First-principles data

DFT (LDA) run on CrNi5 (Cmmm, #65) finished: calculated band gap = 0.0 eV
hybrid DFT (HSE06) run on aluminum nitride (AlN), +1% uniaxial strain along [0001] finished: calculated band gap = 5.6 eV; vs measured: unstrained AlN (2H, P63mc): band gap 6.2 eV (300 K)
DFT (r2SCAN) run on W2GaP (P4mm) finished: calculated band gap = 0.0 eV
hybrid DFT (HSE06) run on GeSi6C (P3m1), +1.5% biaxial strain in the (0001) plane finished: calculated band gap = 0.0 eV
HSE12 run on Y2CuNi (P4/mmm) finished: calculated band gap = 0.0 eV
mBEEF run on CaBe (Pmma, #51) finished: calculated band gap = 0.0 eV
WC run on LuCo2B2 (Fddd, #70) finished: calculated band gap = 0.0 eV
hybrid DFT (HSE06) run on zinc silicate-III (Pnma, #62), +1.5% shear strain between [001] and [010] finished: calculated band gap = 4.7 eV; vs measured: unstrained Zn2SiO4 (willemite, R-3): band gap 5.4 eV
hybrid DFT (HSE06) run on Cd2PtO4 (Pbam, #55) finished: calculated band gap = 2.0 eV
HISS run on Zr2CuPdAl2 (C2/m, #12) finished: calculated band gap = 0.0 eV
DD-r²SCANH run on carbon (C) (Fd-3m, #227), +3% shear strain between [110] and [001] finished: calculated band gap = 5.5 eV; vs measured: unstrained C (diamond, Fd-3m): band gap 5.6 eV (0 K)
HSE12s run on GeBiTe3 (R-3, #148), on the lattice of GeSbTe3 finished: calculated band gap = 0.5 eV
r²SCAN+SOC run on BaSrZn (P4/mmm, #123) finished: calculated band gap = 0.0 eV
evGW@r²SCAN run on ordered In0.75Ga0.25P (P-4m2, #115) finished: calculated band gap = 1.7 eV; vs measured: In0.75Ga0.25P (P63mc): band gap 1.6 eV (nanostructure, 10 K, photoluminescence assigned to band-to-band emission)
DFT (r2SCAN) run on Ba3NF3 (P21/m) finished: calculated band gap = 1.6 eV
DFT (r2SCAN) run on iron(III) tantalate (FeTaO4) (I-4m2, #119), -1.2% biaxial strain in the (001) plane finished: calculated band gap = 2.0 eV
HISS run on CaP4 (P21/c, #14) finished: calculated band gap = 1.4 eV
hybrid DFT (HSE06) run on tetragonal hafnium oxide finished: calculated band gap = 6.4 eV; vs measured: HfO2 (phase not stated): band gap 5.8 eV (approximate)
DFT (PBEsol) run on Zr6In2N (Fm-3m, #225), on the lattice of Ti6In2N finished: calculated band gap = 0.0 eV
hybrid DFT (HSE06) run on HfPtPdCu (I-4m2), +0.8% biaxial strain in the (001) plane finished: calculated band gap = 0.0 eV
B1WC run on InGa3P3As (Amm2, #38), +1% uniaxial strain along [001] finished: calculated band gap = 1.7 eV
hybrid DFT (HSE06) run on RbMgZnBO3Br2 (R3, #146), on the lattice of KMgZnBO3Br2 finished: calculated band gap = 5.6 eV
hybrid DFT (HSE06) run on Cu5Sn (C2/m) finished: calculated band gap = 0.0 eV; vs measured: Cu5Sn (phase not stated): band gap 0 eV (metallic, no gap)
hybrid DFT (HSE06) run on LaCo2Al (R-3m) finished: calculated band gap = 0.0 eV